Heusler Co2FeGa was studied in MGGAC, where its electronic DOS in a window of about ±0.2 eV centered on the Fermi energy equals 0.428 states/eV per atom, its average Fermi velocity equals 4.508 10⁵ m/s, its spin polarization around the Fermi energy equals -14.31 % and its largest atomic spin magnetic moment equals 2.972 μ_B.
trigonal calcium cadmium arsenide (CaCd5As4) (#164) was studied in DFT (PBEsol), where its electronic DOS in a window of about ±0.2 eV centered on the Fermi energy equals 0.161 states/eV per atom.
Within hybrid DFT (HSE06), tetragonal Rh4Cu2In2BC (#139) (strained +2.25% in shear between [110] and [001]) is found to have an electronic DOS in a window of about ±0.2 eV centered on the Fermi energy of 0.184 states/eV per atom, an elastic strain energy of 0.659 meV/atom and a stress in shear of 0.711 GPa.
rhombohedral Fe-Co-Pt compound FeCoPt5 (#160) was studied in DFT (PBEsol), where its electronic DOS in a window of about ±0.2 eV centered on the Fermi energy equals 1.018 states/eV per atom, its spin polarization around the Fermi energy equals -21.53 % and its largest atomic spin magnetic moment equals 2.918 μ_B.
CeFeGe2 (Cmcm) was studied in DFT (r2SCAN) (remark: doubtful: the average over energy may be far from the value at the Fermi level itself, and can even change the other way), where its electronic DOS in a window of about ±0.2 eV centered on the Fermi energy equals 1.222 states/eV per atom.
hexagonal V4GaC2As (#187) was studied in DFT (LDA), where its electronic DOS in a window of about ±0.2 eV centered on the Fermi energy equals 0.559 states/eV per atom.
cubic Cr-Pt-Cu compound CrPt6Cu (#225) (P = 6 GPa) was studied in MGGAC, where its electronic DOS in a window of about ±0.2 eV centered on the Fermi energy equals 1.075 states/eV per atom, its spin polarization around the Fermi energy equals 11.01 % and its largest atomic spin magnetic moment equals 3.295 μ_B.
RhCuAl4 (C2/m) was studied in DFT (LDA), where its electronic DOS in a window of about ±0.2 eV centered on the Fermi energy equals 0.292 states/eV per atom.
tetragonal Ag-Cu-Al compound Ag2CuAl2 (#107) was studied in vdW-DF-C09, where its electronic DOS in a window of about ±0.2 eV centered on the Fermi energy equals 0.298 states/eV per atom.
tetragonal Lu-Co-Zn compound Lu3Co2Zn (#123) was studied in PBEsol+U, where its electronic DOS in a window of about ±0.2 eV centered on the Fermi energy equals 0.572 states/eV per atom, its spin polarization around the Fermi energy equals 9.19 % and its largest atomic spin magnetic moment equals 0.471 μ_B.
Within rSCAN, Hf2Rh (I4/mmm) is found to have an electronic DOS in a window of about ±0.2 eV centered on the Fermi energy of 0.683 states/eV per atom and an average Fermi velocity of 3.911 10⁵ m/s.
Fe3Ge (Pm-3m) (spins parallel) was studied in AM05, where its electronic DOS in a window of about ±0.2 eV centered on the Fermi energy equals 0.815 states/eV per atom, its average Fermi velocity equals 2.283 10⁵ m/s, its spin polarization around the Fermi energy equals -66.31 % and its largest atomic spin magnetic moment equals 2.119 μ_B. Measurements on Fe3Ge (Pm-3m) find an ordered moment of 2.2 μB (for Fe, by magnetisation measurements).
tetragonal LaSb (lanthanum monoantimonide) (#123) was studied in OFR2, where its electronic DOS in a window of about ±0.2 eV centered on the Fermi energy equals 0.623 states/eV per atom and its average Fermi velocity equals 3.452 10⁵ m/s.
tetragonal Mo-Ag compound MoAg4 (#87) was studied in PBEsol+SOC, where its electronic DOS in a window of about ±0.2 eV centered on the Fermi energy equals 0.598 states/eV per atom, its largest atomic spin magnetic moment equals 2.004 μ_B and its magnitude of the largest atomic orbital magnetic moment equals 0.070 μ_B.
tetragonal Ir-Ag-Zn compound Ir2AgZn5 (#139) was studied in AM05, where its electronic DOS in a window of about ±0.2 eV centered on the Fermi energy equals 0.396 states/eV per atom.
Within DFT (r2SCAN), cubic Ti-Ru-Rh-Al compound TiRuRhAl (#216) (under biaxial strain of +1.2% in the (110) plane) is found to have an electronic DOS in a window of about ±0.2 eV centered on the Fermi energy of 0.052 states/eV per atom, an elastic strain energy of 4.941 meV/atom and a mean in-plane stress σ∥ (positive = tensile) of 5.001 GPa.
La6InGa2 (P-62m) was studied in vdW-DF3-opt1, where its electronic DOS in a window of about ±0.2 eV centered on the Fermi energy equals 0.938 states/eV per atom.
tetragonal SnSiSe (#129) was studied in DFT (PBEsol), where its electronic DOS in a window of about ±0.2 eV centered on the Fermi energy equals 0.286 states/eV per atom.
Within SCAN+rVV10, monoclinic Cu2HgGeSeTe3 (#8) is found to have an electronic DOS in a window of about ±0.2 eV centered on the Fermi energy of 0.069 states/eV per atom.
β-niobium hemicarbide was studied in AM05, where its electronic DOS in a window of about ±0.2 eV centered on the Fermi energy equals 0.443 states/eV per atom.
CaYZn2Ga2 (P-3m1) (+1% biaxial strain in the (0001) plane) was studied in DFT (LDA), where its electronic DOS in a window of about ±0.2 eV centered on the Fermi energy equals 0.417 states/eV per atom.
Within DFT (PBEsol), MoRu3Ni2 (Amm2) (-1% uniaxial strain along [100]) is found to have an electronic DOS in a window of about ±0.2 eV centered on the Fermi energy of 1.020 states/eV per atom, an elastic strain energy of 1.858 meV/atom and an axial stress under uniaxial loading (tensile positive) of -4.332 GPa.
TiCr2 (Fd-3m) was studied in vdW-DF-C09, where its electronic DOS in a window of about ±0.2 eV centered on the Fermi energy equals 0.527 states/eV per atom.
tetragonal Zn-Sc-Bi compound ZnScBi (#129) was studied in hybrid DFT (HSE06), where its electronic DOS in a window of about ±0.2 eV centered on the Fermi energy equals 0.252 states/eV per atom.
L10 FeNi (P4/mmm) (+1.2% uniaxial strain along [001]) was studied in r²SCAN-L, where its electronic DOS in a window of about ±0.2 eV centered on the Fermi energy equals 0.595 states/eV per atom, its average Fermi velocity equals 4.860 10⁵ m/s, its spin polarization around the Fermi energy equals -49.99 %, its largest atomic spin magnetic moment equals 2.718 μ_B, its elastic strain energy equals 0.808 meV/atom and its axial stress under uniaxial loading (tensile positive) equals 2.381 GPa. When unstrained FeNi (alloy, Fm-3m) is measured, the ordered moment is 2.6 μB (for Fe, neutron diffuse scattering).
trigonal Au-Pd-Sn-Bi compound AuPd2SnBi (#156) was studied in WC, where its electronic DOS in a window of about ±0.2 eV centered on the Fermi energy equals 0.487 states/eV per atom.
Within TM, rhombohedral Mn-Fe compound MnFe (#166) is found to have an electronic DOS in a window of about ±0.2 eV centered on the Fermi energy of 1.142 states/eV per atom, an average Fermi velocity of 3.819 10⁵ m/s, a spin polarization around the Fermi energy of 12.06 % and a largest atomic spin magnetic moment of 0.900 μ_B.
trigonal Sc-Au-Ga compound Sc2AuGa3 (#156) (strained +5.4% in shear between [0001] and [11-20]) was studied in DFT (PBEsol), where its electronic DOS in a window of about ±0.2 eV centered on the Fermi energy equals 0.292 states/eV per atom, its elastic strain energy equals 11.09 meV/atom and its stress in shear equals 3.641 GPa.
Within hybrid DFT (HSE06), rhombohedral Ta-Mo compound Ta3Mo5 (#155) is found to have an electronic DOS in a window of about ±0.2 eV centered on the Fermi energy of 0.615 states/eV per atom.
Within DFT (r2SCAN), VCr5Sn2 (P-4m2) is found to have an electronic DOS in a window of about ±0.2 eV centered on the Fermi energy of 0.852 states/eV per atom.
Within DFT (PBEsol), hexagonal Na-Mg compound NaMg5 (#191) (constrained to the SrMg5 lattice) is found to have an electronic DOS in a window of about ±0.2 eV centered on the Fermi energy of 0.445 states/eV per atom, a polycrystalline shear modulus in the Voigt-Reuss-Hill approximation of 17.40 GPa, a Hill-averaged Young's modulus of 41.94 GPa, an elastic stiffness c11 of 40.07 GPa, an elastic stiffness c12 of 11.83 GPa and an elastic stiffness c13 of 11.97 GPa.
orthorhombic manganese aluminum boride (Mn3AlB4) (#47) (under biaxial strain of -1% in the (001) plane) was studied in DFT (PBEsol), where its electronic DOS in a window of about ±0.2 eV centered on the Fermi energy equals 0.426 states/eV per atom, its spin polarization around the Fermi energy equals 12.21 %, its largest atomic spin magnetic moment equals 1.589 μ_B, its spin-orbit-induced magnetic anisotropy energy (positive for an easy axis) equals 0.018 meV/atom, its MCA energy density (+ easy axis, − easy plane) equals 0.356 MJ/m³ and its M_orb for the most magnetic atomic species equals -0.005 μ_B.